Simulation summary

r²SCAN+U gives rhombohedral Ni(BF₄)F₂ in R3̄m a net magnetic moment of 0.0 μB/atom.

DFT-r2SCAN predicts that orthorhombic NbRuIn₂Sn₃ in Fmmm has a net magnetic moment of 0.0 μB/atom.

DFT-r2SCAN predicts that Fe6Zn in R-3 has a net magnetic moment of 2.2 μB/atom.

DFT-r2SCAN predicts that the (001) surface of monoclinic Mn₂VO₅ in C2/c has a surface energy of 0.8 J/m2.

DFT-PBEsol predicts that orthorhombic ordered NbAs₀.₅P₀.₅ in Pmn2₁ has a bulk modulus of 161 GPa.

r²SCAN+rVV10 gives monoclinic RbKAg₄Te₃ in C2/m a bulk modulus of 28 GPa.

DFT-r2SCAN gives hexagonal Zr₃N in P6₃22 a density of 6.52 g/cm³, a cohesive energy of 6.50 eV/atom and a states at Fermi level of 0.386 per eV per atom.

r²SCAN+rVV10 predicts that triclinic CoSb₂Te₅ in P1̄ has a net magnetic moment of 0.0 μB/atom.

DFT-r2SCAN predicts that cubic ScCoRhSn in F4̄3m has a net magnetic moment of 0.0 μB/atom.

r²SCAN+rVV10 gives tetragonal Bi₂Mg₉Te₆ in P4̄m2 a density of 4.20 g/cm³ and a cohesive energy of 2.95 eV/atom.

DFT-r2SCAN predicts that tetragonal MnTiN in P4/nmm has a density of 5.81 g/cm³, an energy above competing phases of 90 meV/atom, a cohesive energy of 5.44 eV/atom and a states at Fermi level of 0.52 per eV per atom.

DFT-r2SCAN predicts that trigonal Zr₉C in P3̄m1 has a volume of 22 Å³/atom.

DFT-r2SCAN predicts that FeCo3N in Pm-3m has a volume of 10 Å³/atom.

r²SCAN+DMFT at 600 K with a fixed double counting, paramagnetic gives α-FeSi₂ (double counting: fixed, bands: r2scan, kelvin: 600) a paramagnet's gap by DMFT of 0.0 eV, a mass enhancement by DMFT of 1.30, an electronic heat capacity coefficient γ by DMFT, per formula unit of 2.3 mJ/(mol K²), a lasting local moment by DMFT of 0.10 μB and a largest instantaneous local moment along one axis by DMFT of 1.54 μB. Experimentally, FeSi2 (orthorhombic β, Cmce) has a band gap of 0.85 eV (298 K, direct).

r²SCAN+U predicts that Cu3MgFe8O16 in P-4m2 has a largest atomic moment of 4.01 μB, a magnetisation of 1.44 T and a lead of parallel spins over the best other order of -46 meV per magnetic atom. Experimentally, Mg0.25Cu0.75Fe2O4 (alloy) has a saturation magnetisation of 0.177 T.

r²SCAN+U gives V3O5 in Cc a volume of 10 Å³/atom. Measurements on V3O5 (C2/c) find a volume of 10.17 Å³/atom (diffraction).

DFT-r2SCAN gives the (041) surface of orthorhombic BeZnP₂ in Cmcm a surface energy of 0.5 J/m2.

DFT-r2SCAN gives the (0001) surface of trigonal MnCr₂VTe₆ in P3̄1c a work function of 4.2 eV.

DFT-r2SCAN predicts that CsMnIrH6 in P6322 has a theoretical band gap of 2.3 eV.

DFT-r2SCAN predicts that Ga5Ge2 in Cmmm has a volume of 20 Å³/atom.

DFT-HSE06 predicts that trigonal CoIn₂Te₄ in P3m1 has a theoretical least direct gap of 0.99 eV.

r²SCAN+rVV10 predicts that trigonal Zr₃Mo₄Se₁₄ in P312 has a theoretical band gap of 0.4 eV.

r²SCAN+rVV10 predicts that the (100) surface of Th4AuAs3 in I4/mmm has a work function of 3.4 eV.

r²SCAN+rVV10 predicts that trigonal Zn₂SnAs₂Te in P3m1 has a bulk modulus of 58 GPa.

DFT-r2SCAN predicts that orthorhombic ScGeBO₅ in P2₁2₁2₁ has a net magnetic moment of 0.0 μB/atom.

r²SCAN+U gives monoclinic Ge₂O₃ in P2₁/c a density of 5.32 g/cm³.

DFT-r2SCAN predicts that V6RuTl in Pm-3 has a formation energy of 0.0 eV/atom.

r²SCAN+DMFT at 600 K with a fixed double counting, paramagnetic gives Mo4Fe4GeSi3 in Pmn21 (double counting: fixed, bands: r2scan, kelvin: 600) a paramagnet's gap by DMFT of 0.0 eV, a mass enhancement by DMFT of 1.28, an electronic heat capacity coefficient γ by DMFT, per formula unit of 15.0 mJ/(mol K²), a paramagnet's largest lasting local moment along one axis by DMFT of 0.19 μB and a largest instantaneous local moment along one axis by DMFT of 1.75 μB.

DFT-r2SCAN predicts that monoclinic Ba₃RhSe₅ in P2₁/m has a density of 5.37 g/cm³, an energy above competing phases of 48 meV/atom, a cohesive energy of 4.40 eV/atom and a states at Fermi level of 0.26 per eV per atom.

r²SCAN+U predicts that monoclinic MnVF₅ in C2/c has a density of 3.65 g/cm³.

DFT-HSE06 gives orthorhombic Al₄GeO₈ in Cmm2 a formation energy of -2.8 eV/atom.

DFT-r2SCAN predicts that orthorhombic Rh₂PdSi₃ in Pnma has a formation energy of -0.8 eV/atom.